First-principles data

With HLE17, we obtain for CaZrIr2 (P4/mmm) (remark: doubtful) a density of states within about 0.2 eV of the Fermi energy of 0.385 states/eV per atom and an avg. Fermi velocity vF of 4.720 10⁵ m/s. With PBEsol, we obtain for CoSi (Pnma) (+1.2% biaxial strain in the (001) plane) a min. optical phonon freq. at Γ (imag. as negative) of 145.8 cm^-1. With LDA, we obtain for CuO (F-43m) (+2.4% uniaxial strain along [110]) an average volume per atom of 10.7 Å³/atom. Experiment gives unstrained CuO (C2/c) a volume of 10.13 Å³/atom (diffraction).